Calculated properties

[DFT (PBE)] strontium titanium trioxide in Amm2, #38, +1% biaxial strain in the (010) plane (remark: without LO-TO splitting): highest optical phonon frequency at Γ = 549 cm⁻¹ [experiment: unstrained SrTiO3 (cubic perovskite, Pm-3m): highest zone-centre phonon 546 cm⁻¹ (earlier experimental reports)]
[PBE+D3] Ga2NSb in P3m1, #156: average DOS within approximately ±0.2 eV of the Fermi level = 0.352 states/eV per atom